{"formula": "Ba₄Mn₃ScO₁₂", "sg": "R-3m, no. 166", "case": "T/K = 600", "xc": "r2SCAN+U", "phonon frequency below which 50% of the heat is carried for a grain size of 100 nm [cm^-1]": 62, "phonon frequency below which 90% of the heat is carried for a grain size of 100 nm [cm^-1]": 243}
{"formula": "Bi₂CuFeO₆", "sg": "R3, no. 146", "xc": "HSE06", "ion-clamped dielectric constant": 9.28, "refractive index n": 3.05, "linear birefringence": 0.122, "normal-incidence reflectance below the band gap": 0.256, "electronic part of the polarisability (αel) [Å³ per formula unit]": 21.2}
{"formula": "Rb₂NaRhH₆", "sg": "P-3m1, no. 164", "xc": "r2SCAN", "Rb phonon band center [cm^-1]": 70, "Na phonon band center [cm^-1]": 173, "Rh phonon band center [cm^-1]": 149, "H phonon band center [cm^-1]": 1023}
{"formula": "CsHSi₂O₅", "sg": "Pnma, no. 62", "case": "free holes", "xc": "r2SCAN + SOC", "remark": "The holes are so heavy that they may hop rather than move in bands, which the calculation assumes", "thermopower S with 1e+18 carriers/cm³ at 300 K [uV/K]": 742, "thermopower S with 1e+19 carriers/cm³ at 300 K [uV/K]": 544, "thermopower S with 1e+20 carriers/cm³ at 300 K [uV/K]": 346, "thermopower S with 1e+21 carriers/cm³ at 300 K [uV/K]": 148}
{"formula": "Ag₃AsSe₃", "sg": "R3c, no. 161", "xc": "r2SCAN", "remark": "has imaginary modes", "ion-clamped dielectric constant": 8.93, "refractive index n": 2.99, "linear birefringence": 0.376, "normal-incidence reflectance below the band gap": 0.249, "electronic part of the polarisability (αel) [Å³ per formula unit]": 29.0, "maximum polar-mode LO frequency ωLO [cm^-1]": 244}
{"formula": "CaTaO₂N", "sg": "Pmc2₁, no. 26", "xc": "r2SCAN", "αe": 1.82, "conduction-band polaron binding energy [meV]": 145, "polaron-renormalized electron effective mass [m₀]": 1.1, "mean LO phonon frequency ωLO [meV]": 78}
{"formula": "Mg₂HfSnO₆", "sg": "R3, no. 146", "xc": "r2SCAN", "ion-clamped dielectric constant": 3.75, "ionic dielectric constant": 9.46, "refractive index n": 1.94, "linear birefringence": 0.019, "normal-incidence reflectance below the band gap": 0.102, "electronic part of the polarisability (αel) [Å³ per formula unit]": 12.8}
{"formula": "Y₃Ge₆N₁₁", "sg": "P4bm, no. 100", "xc": "HSE06", "ion-clamped dielectric constant": 5.04, "refractive index n": 2.24, "linear birefringence": 0.006, "normal-incidence reflectance below the band gap": 0.147, "electronic part of the polarisability (αel) [Å³ per formula unit]": 36.8}
{"formula": "La₃Pt₂CuIn₃", "sg": "P-62m, no. 189", "xc": "PBEsol + SOC", "intrinsic resistivity at 300 K [μΩ-cm]": 42.0}
{"formula": "CaPtIn", "sg": "Pnma, no. 62", "xc": "r2SCAN", "root-mean-square displacement of calcium atoms along a at 298 K [Å]": 0.100, "rms vibrational amplitude of Ca in the b direction at 298 K [Å]": 0.105, "root mean square atomic displacement (Ca, ∥ c, 298 K) [Å]": 0.101, "root-mean-square displacement of platinum atoms along a at 298 K [Å]": 0.096, "rms vibrational amplitude of Pt in the b direction at 298 K [Å]": 0.096, "root mean square atomic displacement (Pt, ∥ c, 298 K) [Å]": 0.093}
{"formula": "Be₂SnGeAs₄", "sg": "I-4, no. 82", "xc": "r2SCAN + SOC", "remark": "The undoped crystal's own electrons and holes change the coefficient by 10 μV/K or more up to 10¹⁸ per cm³ at 900 K, and the second set's often at heavier doping and lower temperature too. Those values hang on the gap, and on giving electrons and holes the same relaxation time. r2SCAN usually makes a gap too narrow. HSE06 gives these bands a gap of 1.19 eV", "intrinsic Saa(600 K) [uV/K]": -87, "intrinsic Saa(900 K) [uV/K]": -56, "Sc (undoped, 600 K) [uV/K]": 307, "Sc (undoped, 900 K) [uV/K]": 230}
{"formula": "Ag₂BO₂F", "sg": "Cmcm, no. 63", "case": "free holes", "xc": "HSE06 + SOC", "thermopower S with 1e+18 carriers/cm³ at 900 K [uV/K]": 769, "thermopower S with 1e+19 carriers/cm³ at 900 K [uV/K]": 571, "thermopower S with 1e+20 carriers/cm³ at 900 K [uV/K]": 372, "thermopower S with 1e+21 carriers/cm³ at 900 K [uV/K]": 173}
{"formula": "In₂TeS₂", "sg": "I4₁md, no. 109", "case": "free holes", "xc": "r2SCAN + SOC", "thermopower S with 1e+18 carriers/cm³ at 300 K [uV/K]": 626, "thermopower S with 1e+19 carriers/cm³ at 300 K [uV/K]": 431, "thermopower S with 1e+20 carriers/cm³ at 300 K [uV/K]": 258, "thermopower S with 1e+21 carriers/cm³ at 300 K [uV/K]": 111}
{"formula": "Ge₃Si₁₃", "sg": "P1, no. 1", "case": "free holes", "xc": "r2SCAN + SOC", "remark": "The undoped crystal's own electrons and holes change the coefficient by 10 μV/K or more up to 10¹⁹ per cm³ at 900 K, and the second set's often at heavier doping and lower temperature too. Those values hang on the gap, and on giving electrons and holes the same relaxation time. r2SCAN usually makes a gap too narrow. HSE06 gives these bands a gap of 1.07 eV", "thermopower S with 1e+18 carriers/cm³ at 300 K [uV/K]": 480, "thermopower S with 1e+19 carriers/cm³ at 300 K [uV/K]": 291, "thermopower S with 1e+20 carriers/cm³ at 300 K [uV/K]": 136, "thermopower S with 1e+21 carriers/cm³ at 300 K [uV/K]": 29}
{"formula": "CuGaTe₂", "sg": "R3m, no. 160", "case": "T/K = 300", "xc": "r2SCAN+rVV10", "remark": "metallic, and in good metals electrons carry most of the heat; the lattice part leaves out scattering by electrons, so may be too high", "lattice thermal conductivity along the a axis [W m-1 K-1]": 10, "κ_lat (b axis) [W m-1 K-1]": 10, "lattice thermal conductivity along [001] [W m-1 K-1]": 8.6, "experiment": "CuGaTe2 (I-42d): thermal conductivity 7.4 W/(m K) (300 K); CuGaTe2 (chalcopyrite, I-42d): thermal conductivity 0.064 W/(cm K)"}
{"formula": "Ag2MgTiSe4", "sg": "I-4", "case": "holes", "xc": "HSE06 + SOC", "(PF/τ)_max (300 K) [×10¹⁰ W/(m K² s)]": 16, "(PF/τ)_max (600 K) [×10¹⁰ W/(m K² s)]": 33, "(PF/τ)_max (900 K) [×10¹⁰ W/(m K² s)]": 40}
{"formula": "V₆SnSb", "sg": "Pm-3, no. 200", "xc": "PBEsol + SOC", "phonon energy at which the cumulative resistivity at 77 K reaches 50% of its total [meV]": 12}
{"formula": "Rb₂HfBrCl₅", "sg": "I4mm, no. 107", "xc": "r2SCAN+rVV10", "vibrational contribution to the free energy at 50 K [meV/atom]": 22, "vibrational contribution to the free energy at 100 K [meV/atom]": 15, "vibrational contribution to the free energy at 200 K [meV/atom]": -14, "vibrational contribution to the free energy at 298 K [meV/atom]": -54, "vibrational contribution to the free energy at 600 K [meV/atom]": -221, "vibrational contribution to the free energy at 1000 K [meV/atom]": -501}
{"formula": "HoP₅", "sg": "P2₁/m, no. 11", "xc": "r2SCAN + SOC", "remark": "The undoped crystal's own electrons and holes change the coefficient by 10 μV/K or more up to 10¹⁹ per cm³ at 600 K and up to 10²⁰ at 900 K, and the second set's often at heavier doping and lower temperature too. Those values, of which some even have their sign reversed, hang on the gap, and on giving electrons and holes the same relaxation time. r2SCAN usually makes a gap too narrow. In the DFT code and without spin-orbit coupling, HSE06 gives these bands a gap of 0.67 eV", "intrinsic Seebeck coefficient along the direction of highest electrical conductivity at 300 K [uV/K]": -133, "intrinsic Seebeck coefficient along the direction of highest electrical conductivity at 600 K [uV/K]": -109, "intrinsic Seebeck coefficient along the direction of highest electrical conductivity at 900 K [uV/K]": -109, "thermopower S at 300 K (undoped, direction of second-highest electrical conductivity) [uV/K]": -361, "thermopower S at 600 K (undoped, direction of second-highest electrical conductivity) [uV/K]": -254, "thermopower S at 900 K (undoped, direction of second-highest electrical conductivity) [uV/K]": -215}
{"formula": "SrCaS6", "sg": "C2", "case": "holes", "xc": "r2SCAN + SOC", "thermopower S with 1e+18 carriers/cm³ at 900 K [uV/K]": 609, "thermopower S with 1e+19 carriers/cm³ at 900 K [uV/K]": 414, "thermopower S with 1e+20 carriers/cm³ at 900 K [uV/K]": 223, "thermopower S with 1e+21 carriers/cm³ at 900 K [uV/K]": 78}
{"formula": "MgZnO2", "sg": "R-3m", "case": "at 300 K", "xc": "r2SCAN", "κ_lat [W m-1 K-1]": 11, "lattice thermal conductivity κ_pure of isotopically pure material [W m-1 K-1]": 12, "lattice thermal conductivity at a grain size of 100 nm [W m-1 K-1]": 8.1, "lattice component of thermal diffusivity [mm²/s]": 3.3, "constant-volume heat capacity [MJ/(m³ K)]": 3.47, "mode-heat-capacity-weighted average anharmonic linewidth as a percentage of frequency": 2.8}
{"formula": "YCu₄In", "sg": "F-43m, no. 216", "case": "conduction electrons", "xc": "r2SCAN + SOC", "remark": "The undoped crystal's own electrons and holes change the coefficient by 10 μV/K or more up to 10²⁰ per cm³ at 300 K, up to 10²⁰ at 600 K and up to 10²⁰ at 900 K, and the second set's often at heavier doping and lower temperature too. Those values, of which some even have their sign reversed, hang on the overlap, and on giving electrons and holes the same relaxation time. r2SCAN can close a real gap. HSE06 gives these bands no gap", "thermopower S with 1e+18 carriers/cm³ at 900 K [uV/K]": 5, "thermopower S with 1e+19 carriers/cm³ at 900 K [uV/K]": 2, "thermopower S with 1e+20 carriers/cm³ at 900 K [uV/K]": -29, "thermopower S with 1e+21 carriers/cm³ at 900 K [uV/K]": -84}
{"formula": "AlSb", "sg": "P4₂/mnm, no. 136", "case": "T/K = 600", "xc": "r2SCAN+rVV10", "phonon frequency at which cumulative κ_lat reaches 50% of the total [cm^-1]": 50, "phonon frequency at which cumulative κ_lat reaches 90% of the total [cm^-1]": 97}
{"formula": "BaO₃", "sg": "Aea2, no. 41", "xc": "r2SCAN", "remark": "signs depend on the cell's orientation", "piezoelectric modulus e15 [C m⁻²]": 0.24, "piezoelectric modulus e24 [C m⁻²]": 0.09, "piezoelectric modulus e31 [C m⁻²]": -0.04, "piezoelectric modulus e32 [C m⁻²]": 0.36, "piezoelectric modulus e33 [C m⁻²]": -0.60}